Computed values

Within DFT-LDA, trigonal SeSn<sub>3</sub>Te<sub>2</sub> (P-3m1) is found to have a bulk modulus of 54 GPa.

LaYAl2O6 (I-42m) (-3% biaxial strain in the (001) plane, other dimensions held) was studied in DFT (PBE), where its mean electron mass equals 0.63 electron masses.

Within LDA (VWN), orthorhombic Pd-Au-Sn compound PdAuSn<sub>8</sub> (C222) (remark: doubtful) is found to have a density of states within about 0.2 eV of the Fermi level of 0.425 states/eV per atom.

Measurements on AgNbO3 (Pbcm) find an optical gap of 2.8 eV (roughly, at an unstated temperature, by optical absorption, on a polycrystal). cubic AgNbO<sub>3</sub> was studied in BLYP, where its calculated band gap equals 1.30 eV.